Computed values

[ωB97M-V//ωB97X-D3(BJ)] gas-phase dissociation Ta(NtBu)(NMe2)3⁻ → Ta(NtBu)(NMe2)2⁻ + NMe2 (remark: not checked against measurements; the ion is at best metastable): dissociation energy D_0 = 3.15 eV
[r2SCAN with semicore states] amorphous indium gallium zinc oxide with an atomic ratio of In:Ga:Zn = 1:1:4, O atom (bonded to 4 Zn at 1.94 to 2.08 Å), undefected host, quenched structure no. 3 (remark: such values missed their lab check; a learned potential made the glass): ¹⁷O quadrupole coupling C_Q (eQV_zz/h) = 3.78 MHz
[DFT-r2SCAN] initially clean Cu(111) with 6.1 Cl atoms added per nm², recoil ejection of Cl from the surface, momentum imparted along the outward normal to the topmost atom, Cl, held to the surface by 3 Cl-Cu bonds, 0.66 nm² surface cell at 0 K: mean length of its Cl-Cu bonds to the surface (before the kick) = 2.37 Å, atoms-in-molecules (AIM) charge on the kicked Cl before the impulse = -0.51 e, mean partial charge from Bader analysis on the copper attached to it before momentum transfer = 0.15 e
[DFT-PBEsol] pristine Ru(0001), band of the in-plane vibration of H bonded to three Ru (the higher in wavenumber of 2 such; one mode per cell) at the reacting site after the step aniline → NHPh* + H* (aniline dissociates at a bond to H), in-plane cell area of 1.0 nm² (remark: such values missed their lab check in r2SCAN+rVV10; the product may have lower forms): harmonic vibrational frequency = 841 1/cm
[r2SCAN + SOC] orthorhombic La2Ru3Ge5 [Ibam, No. 72], DFT-r2SCAN optimised structure, c_0 < a_0 < b_0: areal ballistic conductance for transport normal to the (111) plane = 0.106 ×10¹⁵ S/m²
[r2SCAN+rVV10] N2 adsorbed on bare amorphous InGaZnO4, coverage 0.86 per nm², intact (remark: one small patch, and a learned potential made the glass): energy cost of deforming the surface to its adsorbed geometry = 0.04 eV, energy cost of distorting the adsorbate from its free geometry to its adsorbed geometry = 0.00 eV, interaction energy of adsorbate and substrate frozen in their adsorbed geometries = -0.42 eV, nonlocal dispersion contribution to the adsorption energy = -0.10 eV, change in zero-point energy upon adsorption = 0.03 eV, top harmonic vibrational wavenumber of the adsorbate = 2435 1/cm
[DFT-PBEsol] amorphous SiO2 slab bearing 4.1 OH per square nanometer of surface, band of the bend of OH bonded to Si (mixed with the Si-O stretch of OH bonded to Si; the higher in wavenumber of 2 such; one mode per cell) at the reacting site before the step O-H* + O-HfCl3* → (O)2HfCl2* + HCl (earlier: HfCl4 binds at O-H and loses Cl as HCl), in-plane cell area of 1.5 nm² (remark: such values missed their lab check in r2SCAN+rVV10; one small patch, and a learned potential made the glass): harmonic vibrational frequency = 928 1/cm
[r2SCAN+rVV10] monoclinic (P21/c) ZrO2 with Sc on 9.38% of the cation sites and V on 9.38% of the cation sites, stress-free, one quasi-random Zr26Sc3V3O64 cell: average effective coordination number of O = 3.1, mean interatomic distance from O to its bonded neighbors = 2.080 Å
[PBEsol on r2SCAN+rVV10 geometries] Al on the Zn site at the 180° domain boundary on the (11-20) plane in wurtzite ZnO, armchair IDB with a defect of charge +1 per 116 Å² of wall, coherent flat-wall migration (remark: not checked against measurements; uncorrected for its images' field, which can attract the wall): E_b (wall step through the defect, easier direction) = 1.025 eV, ΔE‡ of the domain-wall step through the defect, harder direction = 1.025 eV, highest overall energy barrier for domain-wall motion past the defect in the easier direction = 1.034 eV, E_a for domain-wall motion past the defect (overall, hard direction) = 1.035 eV
[DFT-HSE06] SiO2/Si(001) stack, O atom (bonded to 2 Si at 1.63 Å with an angle of 130°; 3.1 Å from the defect's centre; 2.9 Å into the amorphous SiO2 from the interface) at a Si dangling bond (backed by three Si, a model of the Pb1 centre) with added NH2 (charge 0; 0.6 Å into the amorphous SiO2 from the interface) in a stack (remark: one small model of the interface): ground-state intrinsic atomic orbital charge q_IAO of O = -0.93 e
[BEEF-vdW on rev-vdW-DF2 geometries] bare monoclinic WO3(001), ordered monolayer of the carboxylic acid C13H10O2 (R-COOH → RCOO* + H*, R = biphenyl-4-yl, H* on a surface anion), 3.69 molecules per nm², 2 per cell (remark: this kind of calculation missed its lab check; such changes were mostly too negative; protons moved, so the layer isn't quite the equation's product): ΔWF upon coating (vacuum-level offset, band bending not included) = -2.29 eV
[PBEsol ΔSCF on r2SCAN+rVV10 geometries] gaseous tetrachlorooxomolybdenum (MoOCl4), Mo atom (bonded to O and 4 Cl), gas phase, single molecule (remark: its lab check passed, but lacked some of these elements; its calibration, in a metal, may not carry over; functionals disagree widely; less sure for a transition metal in a compound): Mo 3d5/2 BE (vs. E_vac, one-point calibration to experiment) = 239.53 eV
[rev-vdW-DF2] bare Co(0001), ordered monolayer of the phosphonic acid C4H11O3P (R-PO(OH)2 → RPO3H* + ½ H2, R = butyl), 4.76 molecules per nm², 1 per cell (remark: this kind of calculation missed its lab check; such changes were mostly too negative): work function change upon coating = -1.73 eV
[rev-vdW-DF2] CsCl-type ScAl: Δ_fH at T = 298 K within the harmonic approximation = -0.472 eV atom⁻¹
[rev-vdW-DF2] CHCC adsorbed on the Mo(321) surface: shortest interfacial C–Mo bond, adsorbate C to surface Mo = 2.09 Å, d_C–C of the adsorbed species = 1.37 Å, carbon–hydrogen bond length in the adsorbate = 1.09 Å
[HSE06 on r2SCAN geometries] cubic ordered Si0.5Ge0.5 [F-43m, No. 216], germanium recoil atom, PKA coordinated by 4 Si, 144-atom supercell, 0 K, recoil about 3° off [110] and 33° from the direction to a bonded neighbor, impact parameter 0.2 Å with the Ge atom 3.9 Å ahead, single trajectory, PKA energy 27.1 eV (remark: not checked against measurements): highest potential energy of any trajectory frame, referenced to the ideal crystal = 21.83 eV
[G0W0 from r2SCAN + r2SCAN relaxation energies] monoclinic ordered Sc0.125Al0.875N [Cm, No. 8], B interstitial defect, ordered alloy (remark: a lower state may be missing; an unsure finite-size correction; the host's gap may be too narrow; not converged with the cell's size; not checked against measurements): charge-state transition level (+3/+2) referenced to the VBM = 2.82 eV
[harmonic transition-state theory on r2SCAN+rVV10//rev-vdW-DF2] the reaction HI* → H* + I* on Al-terminated θ-CuAl2(001) precovered with 10.9 F per nm², 1.46 nm² cell (remark: the same calculation in rev-vdW-DF2 missed its lab check on clean surfaces' barriers; the layer has a lower arrangement that the search missed; the surface itself rearranges; counts from the reactant's rearranged layer; the top may be too high, as its layer is in a higher form than the reactant's; the search may have missed a lower arrangement of the layer; may include a further rebuilding of the surface; any barrier to entering the layer is left out; only an estimate, as no saddle converged): log₁₀ of the reaction probability per gas-surface collision at 300 °C, without blocking by the layer = -1.7
[DFT-r2SCAN] orthorhombic nickel monosilicide (NiSi) [Pnma, No. 62], MnP structure: average volume per atom = 11.9 Å³ per atom; vs measured: volume = 12.09 Å³/atom (diffraction)
[RPBE on r2SCAN geometries] molybdenum interstitial in amorphous Ti47N33O20, atom relaxed after insertion at the largest voids, unweighted mean over sites (remark: the same calculation in r2SCAN missed its lab check; a learned potential made the glass; the glass settled further at some sites; other atoms move most in some hops; single hops understate the barrier to diffusion): migration barrier of the lowest-energy single hop, relative to its starting site = 1.42 eV, E_sol(TS) of the lowest-barrier hop, ref. bulk Mo = 3.04 eV
[B3LYP-D4/C-PCM with no outer waters] monocation [Fe(NH3)3(OH)(H2O)]⁺ in water solution, trigonal bipyramidal, quintet: shortest bond length from Fe to ammonia = 2.160 Å, longest bond length from Fe to ammonia = 2.229 Å, r(Fe-OH) = 1.937 Å, Fe–OH2 bond length = 2.327 Å
[PBEsol ΔSCF on r2SCAN+rVV10 geometries] bare RuAl(110), surface Ru atom (bonded to H, 6 Al and 4 Ru, and to Al of the adsorbate; 0.1 Å above the adsorbate-free surface's top heavy atom) beside reacted AlHMe2 (split into C2H6Al (on Ru) and H (on Ru)), coverage 1.00 per nm² (remark: its lab check passed, but had no case like this; its calibration, in a metal, may not carry over; other products may be lower): Ru 3d5/2 binding energy (referenced to the Fermi level, calibrated to one measured line) = 278.75 eV
[r2SCAN-D4/SMD//B3LYP-D4] reaction SiH(SiH3)F-SiH3 + H2O (Si-Si cleavage, aqueous, Si cluster model), neat H₂O, associative path, 3 added explicit H₂O (remark: this method missed its lab check; in ωB97M-V/SMD it lies below a neighboring minimum, so is no barrier from that side): Gibbs free energy of the first transition state (Si-O bond formation and 2 H transfers) relative to the separated reactants at 25 °C = 52.8 kJ mol⁻¹
[harmonic transition-state theory on RPBE//rev-vdW-DF2] *CH3CHNH → *CH3CNH + *H over Rh(111): log10(k_1/s⁻¹), forward step, T = 200 °C = 9.8, log10(k_1/s⁻¹), forward step, T = 300 °C = 10.4, log10(k_1/s⁻¹), forward step, T = 400 °C = 10.8, 300 °C reverse rate constant per site at unit coverages, log10(k/s⁻¹) = 6.2, log10 of the reactive sticking probability at 300 °C = -3.5
[PBE0-D3(BJ)/SMD//B3LYP-D4] aqueous-phase reaction between HF and SiH3(OH) forming SiH3F and H2O, in pure water, 1 M undissociated molecules, continuum solvation only (remark: checked against only a few measurements; the continuum hydrates HF too weakly): ΔG at 25 °C = -30.3 kJ mol⁻¹
[HSE06-D3(BJ)//r2SCAN+rVV10] amorphous HfO2 surface bearing 6.7 OH groups per nm², inhibitor layer of methanethiol (bound by MeSH + OH* → CH3S* + H2O), A = 1.19 nm² per cell (remark: r2SCAN+rVV10 missed its lab check on layers' densities and losses; one patch of a glass that a learned potential made): stepwise reaction energy per added molecule for a coverage increase from 0 to 0.8 molecules/nm² = -0.17 eV, stepwise reaction energy per added molecule for a coverage increase from 0.8 to 1.7 molecules/nm² = -0.09 eV, stepwise reaction energy per added molecule for a coverage increase from 1.7 to 2.5 molecules/nm² = -0.21 eV, stepwise reaction energy per added molecule for a coverage increase from 2.5 to 3.3 molecules/nm² = 0.06 eV, stepwise reaction energy per added molecule for a coverage increase from 3.3 to 4.2 molecules/nm² = 0.47 eV
[DFT-HSE06] amorphous Ga2O3, O vacancy (charge +1; the missing O was bonded to 4 Ga; nearest metals Ga at 1.8 Å, Ga at 2.2 Å, Ga at 2.2 Å, Ga at 2.3 Å and Ga at 3.4 Å) (remark: not checked against measurements; a learned potential made the glass): energy relative to the average of the two neighboring charge states (positive if this form is never stable) = 0.28 eV
[CCSD(T)//ωB97X-D3(BJ)] the gas-phase dissociation AlMeI2 → AlI2 + CH3 (remark: not checked against measurements): BDE(0 K) = 3.41 eV
[PBE0-D3(BJ)] gaseous MgCp2(C2H4): μ = 0.11 D, HOMO level = -6.36 eV, calculated HOMO–LUMO gap = 6.08 eV, zero-point vibrational energy = 576.1 kJ mol⁻¹, standard molar entropy at 298 K = 505 J/(mol K), harmonic ν̃ of the most intense IR band = 800 1/cm
[r2SCAN-D4//ωB97X-D3(BJ)] gaseous HfCl4(NMe3), name: tetrachloro(trimethylamine)hafnium (remark: not checked against measurements): vertical ionisation energy (VIE) = 9.89 eV, ionization energy (adiabatic, cation in loosely held pieces) = 8.18 eV, vertical electron affinity EA_v = 0.37 eV, adiabatic EA = 0.62 eV, E(neutral) − E(anion) at the anion's equilibrium geometry = 1.40 eV
[a mean-field microkinetic model on optB88-vdW//rev-vdW-DF2 (worse than guessing on published processes)] thermal ALD of RuSi on Ru/Si-terminated CsCl-type RuSi(110) from Ru(Me-amd)2(CO)2, then SiCl4, then H2, doses: 10 Pa for 2 s then 100 Pa for 10 s then 100 Pa for 10 s, with 5 s purges, Me-amd: N,N'-dimethylacetamidinate (remark: this model missed its lab check; growth from the precursor alone may be false; the model has no sink for the precursor's carbon, so any that stays limits growth; no sign that the precursor is stable; saturation is unsure, as dense layers rebuild the surface; a dose's limit may be the assumed depth at some temperatures): upper edge of the ALD window within the scanned range of 50 to 400 °C = 400 °C
[HSE06 on r2SCAN geometries] cubic boron nitride (BN) [F-43m, No. 216], slip by 1/2[1-10] on the (111) plane, shuffle set, p = 2×10²⁰ cm⁻³ (remark: not checked against measurements): unstable SFE with both in-plane and out-of-plane relaxation = 7210 mJ/m²